First-principles data

compound, symmetry, system, measured, theory, result
Zn2SnSSe2, "Imm2, orthorhombic", -, -, r2SCAN meta-GGA, electronic density of states near the Fermi level (within about 0.2 eV) 0.178 states/eV per atom
CuAl2-type FeGe2, -, uniaxially strained by -1.5% along [001], unstrained FeGe2 (I4/mcm): ordered moment = 1.2 μB (for Fe), WC, electronic density of states near the Fermi level (within about 0.2 eV) 0.465 states/eV per atom; DOS spin polarization near EF -14.50 %; largest local spin magnetic moment μ_spin 1.280 Bohr magnetons
YCoIn5, P4/mmm, -, -, TM, electronic density of states near the Fermi level (within about 0.2 eV) 0.355 states/eV per atom
MnB4, "Pnnm, orthorhombic", +1% (100) biaxial strain, -, MS0, electronic density of states near the Fermi level (within about 0.2 eV) 0.097 states/eV per atom; DOS spin polarization near EF -16.26 %; largest local spin magnetic moment μ_spin 0.643 Bohr magnetons
La4NiPt3Sn2, "Cm, monoclinic", +2% (010) biaxial strain, -, r2SCAN meta-GGA, electronic density of states near the Fermi level (within about 0.2 eV) 0.603 states/eV per atom; elastic strain energy 6.196 meV per atom; mean in-plane normal stress in the tension-positive convention 1.968 GPa
YSc2GaC, "P4/mmm, tetragonal", -, -, DFT-LDA, electronic density of states near the Fermi level (within about 0.2 eV) 0.287 states/eV per atom
Ni3CuAl2, "P3m1, trigonal", -2.4% (11-20) biaxial strain, -, MS-PBEl, electronic density of states near the Fermi level (within about 0.2 eV) 0.641 states/eV per atom
Mg6Pt2Ag, "P-3m1, trigonal", -, -, DFT (PBEsol), electronic density of states near the Fermi level (within about 0.2 eV) 0.355 states/eV per atom